Simulation summary

Compound & Symmetry & System & expt. & Functional & Remark & Volume per atom [Å³ per atom] \\
\hline
TaAs & I41md & -0.75% biaxial strain in the (001) plane & - & SevenNet-0+D3(BJ) (machine-learned potential) & - & 17.0 \\
MgZnO₂ & P4/mmm & -2.4% uniaxial strain parallel to [110] & - & DFT (PBEsol) & - & 9.5 \\
GeSi₂O₆ & C222 & - & - & DFT (PBE) & - & 15.1 \\
TiTaNb₂Ru₄ & Amm2 & - & - & PET-OMat-S (machine-learned potential) & - & 15.7 \\
CdSnGe₂O₇ & C2 & +2% uniaxial strain parallel to [100] & - & DFT (r2SCAN) & - & 13.0 \\
HfZrO₄ & P4̄m2 & - & - & LDA+U & - & 10.7 \\
InGa₃Sb₄ & P3m1 & (0001) biaxial strain, ε = -1.5% & - & DFT (PBE) & - & 31.2 \\
Al₃PAs₂ & I4̄m2 & +1.2% uniaxial strain parallel to [001] & - & GFN1-xTB (tight binding) & - & 21.6 \\
AuIn & P4/mmm & - & - & PBE+D3 & - & 20.8 \\
MgHgSe₂ & P3m1 & - & - & PET-MAD-S 1.6 (machine-learned potential) & - & 28.1 \\
NaLiNb₂O₆ & R3 & (0001) biaxial strain, ε = -0.8% & - & DFT (PBE) & - & 12.2 \\
KAgF₂ & P3̄m1 & - & - & DFT (PBEsol) & - & 16.4 \\
InGaP₂ & Pmn2₁ & - & - & GFN1-xTB (tight binding) & - & 24.1 \\
pyrochlore Pb₂Ta₂O₇ & Fd3̄m & - & - & DFT (PBE) & - & 14.4 \\
Mo₂Ni₃P & P6₃/mmc & (101̄0) biaxial strain, ε = -0.75% & - & DFT (PBEsol) & - & 11.6 \\
Ni2AgSn & Fm-3m & -3% uniaxial strain along [111] & - & PET-MAD-S 1.6 (machine-learned potential) & - & 14.3 \\
Tl2MnVF7 & Imma & - & - & PBE+U & - & 17.0 \\
W6PtAl & Pm-3 & - & - & DFT (PBEsol) & - & 15.4 \\
MgAu₃ & P6₃/mmc & - & MgAu3 (Cmcm): volume 16.92 Å³/atom (diffraction) & PBE+D3(BJ) & - & 17.2 \\
TaNbC2 & Cm & - & - & PET-MAD-S 1.6 (machine-learned potential) & - & 11.2 \\
Sc₂InAlN₄ & Cm & at 2.5 GPa & - & DFT (PBE) & - & 11.0 \\
Ag₄PdNiSn₂ & Pm & - & - & DFT (PBE) & - & 18.0 \\
W₄SeS₇ & Cm & (100) biaxial strain, ε = -1% & - & GFN1-xTB (tight binding) & doubtful: it relaxed to a cell whose proportions differ from the given one's by over 8% & 17.0 \\
GeSSe & Pc & - & - & DFT (LDA) & - & 23.7 \\
Ag5CrO4 & Pmn21 & - & - & PBE+U & - & 15.6 \\
B20 NiSi & P2₁3 & - & NiSi (Pnma): volume 12.10 Å³/atom (diffraction) & DFT (PBEsol) & - & 11.2 \\
EuIn₂Si₂ & P4mm & - & - & DFT (PBEsol) & - & 27.3 \\
α-MnTe & P63/mmc & - & volume 26.62 Å³/atom (diffraction) & PET-OMat-S (machine-learned potential) & doubtful: it relaxed to a cell whose proportions differ from the given one's by over 8% & 23.3 \\
Ge₂Sb₂Se₂Te₃ & Cm & (001) biaxial strain, ε = +1.5% & - & DFT (PBE) & - & 31.6 \\
β-InGaO₃ & - & -0.5% uniaxial strain parallel to [010] & unstrained InGaO3 (P63/mmc): volume 11.42 Å³/atom (diffraction) & PBE+D4 & - & 12.7 \\
B2 LiMg & Pm-3m & at 3 GPa & - & MEAM (force field) & - & 17.6 \\
W₂SnMoSe₄Te₄ & Cm & (100) biaxial strain, ε = -1% & - & rev-vdW-DF2 & - & 24.4 \\